Calculated properties

HSE06 run on Ti3AlC2 (P63/mmc) finished: Debye temperature = 827 K; vs experiment: Debye temperature 765 K (312 MAX phase, calorimetric)
vdW-DF3-opt2 run on BrCuSe₃ (Pmna, No. 53) finished: bulk modulus = 24 GPa
B3LYP run on O₂₁Se₆Sr₄V₂ (Fdd2, No. 43) finished: calculated least direct gap = 4.46 eV; vs experiment: band gap 2.66 eV (powder, UV-vis diffuse reflectance)
B3LYP run on RbOs2O6 (Fd-3m) finished: formation energy = -1.3 eV/atom
r2SCAN run on Fe2MnSi (Fm-3m) finished: formation energy = -0.2 eV/atom
rVV10 run on LiBaB9O15 (R-3c) finished: lattice constant a = 11.055 Å, lattice constant c = 17.135 Å; vs experiment: a = 10.982, c = 17.067 Å (diffraction)
B3LYP run on I₄SeTl₆ (P4/mnc, No. 128) (remark: it relaxed far from the starting structure) finished: formation energy = -0.8 eV/atom; vs experiment: formation enthalpy -609.7 kJ/mol (298 K, EMF)
revPBE run on chalcopyrite CuGaTe₂ finished: bulk modulus = 43 GPa; vs experiment: bulk modulus 51.5 GPa (from speeds of sound)
r2SCAN+D3 run on crednerite CuMnO₂ finished: lattice constant a = 5.546 Å, lattice constant b = 2.863 Å, lattice constant c = 5.864 Å, cell angle β = 103.72 degrees; vs experiment: a = 5.592, b = 2.883, c = 5.892 Å (on the paper's own axes)
revPBE+D3 run on langasite-type Ga₃O₁₄Si₂Sr₃Ta finished: formation energy = -2.6 eV/atom
OFR2 run on sulvanite Cu₃NbSe₄ (P-43m, No. 215) finished: calculated band gap = 1.4 eV; vs experiment: band gap 2.14 eV (powder, optical absorption)
MS2 run on C40 Si₂Ta (P6₄22, No. 181) finished: lattice constant a = 4.764 Å, lattice constant c = 6.543 Å; vs experiment: a = 4.77, c = 6.55 Å (C40)
optB86b-vdW run on CdI2-type GeI2 (P-3m1) finished: lattice constant a = 4.230 Å, lattice constant c = 6.878 Å; vs experiment: a = 4.249 Å (CdI2 type)
BEEF-vdW run on Cr₂O₁₂S₃ (R-3, No. 148) finished: formation energy = -1.5 eV/atom; vs experiment: formation enthalpy -695.7 kcal/mol (298 K)
r2SCAN run on CrO₄Pb (P2₁/c, No. 14) finished: isotropic shear modulus = 22.0 GPa, isotropic Young's modulus = 57.4 GPa, isotropic Poisson's ratio = 0.305, elastic constant C12 = 20.8 GPa, elastic constant C13 = 31.5 GPa, elastic constant C33 = 73.6 GPa
PBE+D3 run on wolframite-type MnMoO₄ (remark: D3 may have made this false) finished: calculated least direct gap = 0.81 eV